r²SCAN+rVV10 gives cinnabar-type HgSe in P3121 a cell volume per atom of 26.3 A^3/atom. As measured, HgSe (F-43m) has a volume of 28.15 Å³/atom (diffraction). r2SCAN meta-GGA predicts that BiSb3 in P2/m, monoclinic has a cell volume per atom of 33.1 A^3/atom. r2SCAN meta-GGA gives Co2NiTe4 in C2/m, monoclinic a cell volume per atom of 20.1 A^3/atom. r2SCAN meta-GGA gives GaCoV6 in F4132, cubic a cell volume per atom of 12.8 A^3/atom. r²SCAN+rVV10 gives TaAsSe in Immm, orthorhombic a cell volume per atom of 18.7 A^3/atom. r2SCAN meta-GGA gives TaSbO5 in P-1, triclinic a cell volume per atom of 11.8 A^3/atom. r2SCAN meta-GGA gives Ga2Zn3CuNb2 in Fmmm, orthorhombic a cell volume per atom of 14.7 A^3/atom. r2SCAN meta-GGA gives Ru2RbO6 in Fd-3m, cubic a cell volume per atom of 14.2 A^3/atom.